Calculated properties

WC predicts that CdMnS2 [P3m1] (remark: not the ground state; doubtful: it includes the strain energy of another functional's geometry) has an energy relative to the Cm structure of 12.89 meV/atom. LDA predicts that cubic La2O3 [#206] (remark: doubtful: it includes the strain energy of another functional's geometry) has an energy of formation of -3.75 eV/atom. Experiment gives La2O3 (A-type hexagonal, P-3m1) a formation enthalpy of -1793.7 kJ/mol. PBEsol predicts that GaAl2 [#164] (-2.4% (0001) biaxial strain) (remark: doubtful: the k-mesh, or the interpolation on it, may be too coarse) has a volume of 16.4 Å³/atom. PBEsol gives Li2FeMn3O8 [R3m] a density of 4.549 g/cm³, a mean distance to the nearest neighbour of 1.884 Å, a lattice constant a of 5.680 Å, a lattice constant c of 14.21 Å and a mean distance from the Fe site to its 4 nearest neighbours of 1.892 Å. PBE+D3(BJ) gives SnReS3Se [#156] a lattice constant a of 3.438 Å, a lattice constant c of 11.84 Å, a density of 6.576 g/cm³, a mean distance to the nearest neighbour of 2.519 Å, a shortest distance from Sn to its first shell of neighbours of 2.566 Å and a longest distance from Sn to its first shell of neighbours of 2.695 Å. PBEsol gives W2GeSi3 [C2/m] a shortest distance from W to its first shell of neighbours of 2.613 Å and a longest distance from W to its first shell of neighbours of 2.661 Å. PBE predicts that InNbO4 [#65] has a calculated band gap of 2.10 eV. PBE gives NiCrO4 [Cmcm] (-0.5% uniaxial strain along [100]) a calculated band gap of 0.46 eV. PET-OMat-S (machine-learned potential) gives Ga2AsBi [P-4m2] (remark: doubtful: the cell is unstable against strain in DFT) a shear modulus (Hill average) of 26.32 GPa, a Young's modulus (Hill average) of 65.63 GPa, an elastic constant C11 of 83.73 GPa, an elastic constant C12 of 17.66 GPa, an elastic constant C13 of 29.98 GPa and an elastic constant C33 of 66.17 GPa. GW (G0W0 from PBE) predicts that ordered W0.5Mo0.5S2 [#187] has a calculated band gap of 1.41 eV. Measurements on W0.5Mo0.5S2 (alloy, P63/mmc) find a band gap of 1.4 eV (photoluminescence at ambient conditions). PBEsol predicts that ZnGeN2 [#156] has an energy of formation of -0.11 eV/atom. PBEsol predicts that ordered Cd0.75Hg0.25Se0.75Te0.25 [#156] has an energy of formation of -0.43 eV/atom. RPBE gives Hf6TaB7 [#12] a density of states within about 0.4 eV of the Fermi level of 0.489 states/eV per atom. LDA predicts that ZrPdSe4 [#10] (+2.4% [001] uniaxial strain) has a calculated band gap of 0.00 eV. WC predicts that FeCdO4 [#74] (P = 9 GPa) has a largest spin moment on one atom of 1.639 μB. HSE03 predicts that ordered Hf0.5Ti0.5SiO4 [#71] has a calculated smallest direct gap of 2.703 eV.